Computed values

[r2SCAN] Ti2VMo2 (R-3m) (remark: the magnetic order is undecided): largest atomic moment = 0.31 μB, magnetisation = 0.09 T, size of the spin polarisation at Fermi level = 0.00 %, lead of parallel spins over the best other order = -3 meV per magnetic atom
[r2SCAN] Fe3Ni6Zn (#11): largest atomic moment = 3.08 μB, magnetisation = 1.29 T, size of the spin polarisation at Fermi level = 50 %, lead of parallel spins over the best other order = 20 meV per magnetic atom
[r2SCAN] Cu3MnTi8 (#123) (remark: the magnetic order is undecided): largest atomic moment = 3.50 μB, magnetisation = 0.19 T, size of the spin polarisation at Fermi level = 27 %, lead of parallel spins over the best other order = 1 meV per magnetic atom
[r2SCAN] Ca7GaTa32O88 (P1) (remark: the magnetic order is undecided): largest atomic moment = 0.19 μB, magnetisation = 0.01 T
[r2SCAN] B2 ZrCo (Pm-3m): largest atomic moment = 1.50 μB, magnetisation = 0.35 T, size of the spin polarisation at Fermi level = 56 %, lead of parallel spins over the best other order = 16 meV per magnetic atom
[r2SCAN+rVV10] Ag32Sn7TcSe32 (Cm) (remark: the magnetic order is undecided): largest atomic moment = 1.75 μB, magnetisation = 0.00 T, lead of parallel spins over the best other order = -1 meV per magnetic atom
[r2SCANh] GeNi2O4 (#227): largest atomic moment = 1.69 μB, magnetisation = 0.00 T, lead of parallel spins over the best other order = -2 meV per magnetic atom [measured: ordered moment = 2.2 μB (spinel, for Ni, neutron diffraction)]
[r2SCAN+rVV10] Ag3F7In (#8) (remark: the magnetic order is undecided): largest atomic moment = 0.30 μB, magnetisation = 0.08 T, lead of parallel spins over the best other order = 2 meV per magnetic atom
[r2SCAN] NiPtO2 (R-3m): largest atomic moment = 1.11 μB, magnetisation = 0.28 T, size of the spin polarisation at Fermi level = 79 %, lead of parallel spins over the best other order = 25 meV per magnetic atom
[r2SCAN] HfPTi (#62) (remark: the magnetic order is undecided): largest atomic moment = 0.13 μB, magnetisation = 0.05 T, size of the spin polarisation at Fermi level = 36 %, lead of parallel spins over the best other order = 0.0 meV per magnetic atom
[r2SCAN+rVV10] BCo3LuNi (#65): largest atomic moment = 1.80 μB, magnetisation = 0.00 T, size of the spin polarisation at Fermi level = 0.00 %, lead of parallel spins over the best other order = -11 meV per magnetic atom
[r2SCAN+U] BaMoO8P2 (#2): largest atomic moment = 1.11 μB, magnetisation = 0.00 T, lead of parallel spins over the best other order = -4 meV per magnetic atom [measured: BaMoO8P2 (C2/m): ordered moment = 1.42 μB (for Mo, with a calculated covalent form factor, at 1.5 K, by neutron diffraction, on a powder)]
[r2SCAN+U] NaNdMnWO6 (P21) (remark: 4f moments left out): largest atomic moment = 4.16 μB, magnetisation = 0.00 T, lead of parallel spins over the best other order = -4.9 meV per magnetic atom
[r2SCAN+U] CaCrLaO6Ti (#7): largest atomic moment = 2.37 μB, magnetisation = 0.00 T, lead of parallel spins over the best other order = -11 meV per magnetic atom
[r2SCAN] MnNbPd6 (#123): largest atomic moment = 4.23 μB, magnetisation = 0.00 T, size of the spin polarisation at Fermi level = 0.00 %, lead of parallel spins over the best other order = -28 meV per magnetic atom
[r2SCAN] In2La6O (#225): largest atomic moment = 0.06 μB, magnetisation = 0.00 T, size of the spin polarisation at Fermi level = 0.00 %, lead of parallel spins over the best other order = -5 meV per magnetic atom
[r2SCAN] C16CrO48Ti7 (#2) (remark: the magnetic order is undecided): largest atomic moment = 1.75 μB, magnetisation = 0.03 T, lead of parallel spins over the best other order = 0.0 meV per magnetic atom
[r2SCAN+U] F32MgNi3Y8 (#12) (remark: the magnetic order is undecided): largest atomic moment = 1.74 μB, magnetisation = 0.04 T, lead of parallel spins over the best other order = 0.0 meV per magnetic atom
[r2SCAN] Ga4Gd6HNi12 (#229): largest atomic moment = 7.02 μB, magnetisation = 0.00 T, size of the spin polarisation at Fermi level = 0.00 %, lead of parallel spins over the best other order = -8.5 meV per magnetic atom
[r2SCAN] La3Ni13B2 (P6/mmm) (remark: the magnetic order is undecided): largest atomic moment = 0.47 μB, magnetisation = 0.00 T, size of the spin polarisation at Fermi level = 0.00 %, lead of parallel spins over the best other order = -3 meV per magnetic atom
[r2SCAN] Ti5Fe3 (P4/mmm) (remark: the magnetic order is undecided): largest atomic moment = 0.64 μB, magnetisation = 0.04 T, size of the spin polarisation at Fermi level = 9 %, lead of parallel spins over the best other order = 1 meV per magnetic atom
[r2SCAN] La2Ni9Sb (Cmmm) (remark: the magnetic order is undecided): largest atomic moment = 0.26 μB, magnetisation = 0.07 T, size of the spin polarisation at Fermi level = 42 %, lead of parallel spins over the best other order = 2 meV per magnetic atom
[r2SCAN] Ba3O9Ru2Sr (#15): largest atomic moment = 1.43 μB, magnetisation = 0.00 T, lead of parallel spins over the best other order = -54 meV per magnetic atom
[r2SCAN] Ag3GeO4 (#218): largest atomic moment = 0.16 μB, magnetisation = 0.11 T, size of the spin polarisation at Fermi level = 79 %, lead of parallel spins over the best other order = 10 meV per magnetic atom